Calculated properties

optB88-vdW predicts that triclinic C11H13ClN2O [P-1, No. 2] (under uniaxial strain of +1.5% in the [100] direction) has a calculated lowest direct band-gap energy E_dir of 3.209 eV. DFT (r2SCAN) gives orthorhombic TiCu2SeTe2 [Cmc2_1, No. 36] a mass density of 6.465 g/cc, an average nearest-neighbor distance ⟨dNN⟩ of 2.465 angstrom, a unit cell dimension a of 12.68 angstrom, a cell length b of 6.490 angstrom, a c lattice constant of 6.355 angstrom and a mean bond length between the Ti site and its 4 nearest neighbours of 2.623 angstrom. DFT (r2SCAN) predicts that trigonal Ir7Ge2Si2 [P3m1, No. 156] has a mean atomic volume of 15.2 Å³ per atom. hybrid DFT (HSE06) gives rhombohedral Ga4Si3GeO14 [R-3m, No. 166] a calculated bandgap of 3.40 eV. WC predicts that monoclinic CrTi2Zr2N5 [Cm, No. 8] (ferromagnetic alignment) has a calculated bandgap of 0.00 eV. PET-OMat-S (machine-learned potential) predicts that orthorhombic Cr3Sr2O5 [Cmmm, No. 65] has a bulk modulus B of 94 GPa. hybrid DFT (HSE06) gives tetragonal CoNi3Mn [I4mm, No. 107] (remark: doubtful: it includes the strain energy of another functional's geometry) a ΔHf of -0.16 eV atom⁻¹. DFT-PBEsol predicts that rhombohedral Ga2Co4FeMn [R3m, No. 160] (R3m ordering, 75% unlike pairs) has a ΔHf of -0.22 eV atom⁻¹. DFT-PBEsol gives tetragonal Pt2TiY [P4/mmm, No. 123] (with the lattice vectors of YHfPt2) an average DOS within approximately ±0.2 eV of the Fermi level of 0.847 states/eV per atom, an average band velocity magnitude at EF of 3.653 10⁵ m/s, an isotropic shear modulus μ (Hill approximation) of 28.68 GPa, a VRH-averaged elastic modulus E of 78.82 GPa, a C11 of 130.2 GPa and a C12 of 80.84 GPa. hybrid DFT (HSE06) gives P2O2Te [I4/mmm] a mean atomic volume of 13.8 Å³ per atom. hybrid DFT (HSE06) gives tetragonal CdCu2GeTe4 [I-42m, No. 121] (+3% [110]/[001] shear strain) a calculated lowest direct band-gap energy E_dir of 0.678 eV, an elastic strain energy of 1.870 meV atom⁻¹ and a shear stress component of 0.960 GPa. Experiment gives RuSi (P213) a band gap of 0.26 eV (electrical transport). hybrid DFT (HSE06) gives RuSi [Fm-3m] a calculated bandgap of 0.00 eV. DFT (r2SCAN) gives rhombohedral WMoRb2Cl12 [R-3m, No. 166] (under biaxial strain of +4.5% in the (0001) plane, other dimensions fixed) (remark: doubtful: the average over energy may be far from the value at the Fermi level itself, and can even change the other way) an average DOS within approximately ±0.4 eV of the Fermi level of 0.464 states/eV per atom. DFT (r2SCAN) gives BeAg2SiS4 [C2] (C2 order) a ΔHf of -0.57 eV atom⁻¹. SevenNet-0 (machine-learned potential) gives rhombohedral AlGa2Ni4Y [R-3m, No. 166] a mean atomic volume of 14.6 Å³ per atom. PET-MAD-S 1.6 (machine-learned potential) gives cubic InAu6Ca2 [Fm-3m, No. 225] a bulk modulus B of 80 GPa. In the lab, Ag3P11 (Cm) at ambient pressure shows a volume of 20.31 Å³/atom (diffraction). hybrid DFT (HSE06) gives monoclinic Ag3P11 [Cm, No. 8] (at a pressure of 3 GPa) a mean atomic volume of 19.6 Å³ per atom. DFT-PBEsol predicts that monoclinic RuLi2O3 [C2/m, No. 12] has a mean atomic volume of 8.4 Å³ per atom. DFT-PBEsol gives orthorhombic WO3 [Pbcn, No. 60] (remark: doubtful: the result may have an error that comes from the set-up or the analysis) a directionally averaged hole effective mass (harmonic mean) of 1.777 mₑ. DFT-PBEsol predicts that cubic NiMoTi2 [Fm-3m, No. 225] has a mean atomic volume of 14.1 Å³ per atom. MACE-MPA-0 (machine-learned potential) gives Cd7Se6Te [R3m] a mean atomic volume of 31.2 Å³ per atom. DFT-PBEsol predicts that NbAg4 [I4/m] has a calculated bandgap of 0.00 eV. SevenNet-0 (machine-learned potential) gives rhombohedral NdAuO2 [R-3m, No. 166] a C11 of 192.8 GPa, a C12 of 194.3 GPa, a C13 of 93.68 GPa, a C33 of 96.90 GPa and a C44 of -115.1 GPa. AK13 gives rhombohedral ScY3O6 [R3, No. 146] (remark: doubtful) an electron effective mass of 2.24 mₑ. SCAN+rVV10 predicts that Hf2CN4 [P-3m1] (+3% biaxial strain in the (0001) plane) has an elastic strain energy of 20.09 meV atom⁻¹ and a mean in-plane stress σ∥ (positive = tensile) of 8.834 GPa. TASK gives tetragonal NiCu3Ti12 [I4/mmm, No. 139] an average DOS within approximately ±0.4 eV of the Fermi level of 0.934 states/eV per atom. DFT (LDA) predicts that orthorhombic Sn2IrU [Immm, No. 71] has a mean atomic volume of 21.8 Å³ per atom. DFT-PBEsol gives cubic MnUBa2O6 [Fm-3m, No. 225] a mean atomic volume of 14.6 Å³ per atom. WC gives tetragonal TaAlN2O [P4mm, No. 99] (at a pressure of 10 GPa) (remark: doubtful) a directionally averaged hole effective mass (harmonic mean) of 1.123 mₑ. Measurements on Al2Ti (Cmmm) find a volume of 16.09 Å³/atom (diffraction). DFT-PBEsol predicts that ZrGa2-type Al2Ti has a mean atomic volume of 15.6 Å³ per atom. DFT-PBEsol gives La2Li3AlGe4 [P-4m2] (on the lattice of La2Li3AlSn4) an average DOS within approximately ±0.2 eV of the Fermi level of 0.158 states/eV per atom. Tersoff (force field) gives rhombohedral SiGe4 [R-3m, No. 166] ((11-20) plane strained biaxially by +1%) a mean atomic volume of 22.4 Å³ per atom.